Calculated properties

Formula & Symmetry & Case & Functional & Remark & Refractive index & Birefringence & measured \\
\hline
scheelite-type NaIO4 & - & - & r2SCANh & of the electrons alone, at long wavelengths & 1.69 & 0.0417 & refractive index 1.743 (H0_4, tetragonal, at 589 nm, along c) \\
B1 RbCl & - & on the r2SCAN+rVV10 structure & r2SCAN meta-GGA & of the electrons alone, at long wavelengths & 1.51 & 0.000 & refractive index 1.49 (rocksalt, single crystal) \\
gray Se & - & - & B3LYP & it relaxed far from the starting structure; of the electrons alone, at long wavelengths & 2.04 & 0.869 & refractive index 2.79 (trigonal, single crystal, at 1060 nm, least principal value), size of the birefringence 1.04 (trigonal) \\
monoclinic NbAlCa2O6 & P21/c & - & revPBE+D3 & of the electrons alone, at long wavelengths & 2.14 & 0.0187 & - \\
fluorite CdF2 & - & - & DFT (PBEsol) & of the electrons alone, at long wavelengths & 1.71 & 0.000 & refractive index 1.56 (C1 (fluorite), at 589 nm) \\
monoclinic Ga2BaGe2O8 & P21/c & - & r2SCAN meta-GGA & of the electrons alone, at long wavelengths & 1.70 & 0.0224 & - \\
KTP-type KTiO5As & - & - & r2SCAN meta-GGA & of the electrons alone, at long wavelengths & 1.87 & 0.113 & size of the birefringence 0.0863 (at 1064 nm) \\
cubic NaI & Fm-3m & - & HSE06 hybrid DFT & of the electrons alone, at long wavelengths & 1.77 & 0.000 & refractive index 1.85 (single crystal) \\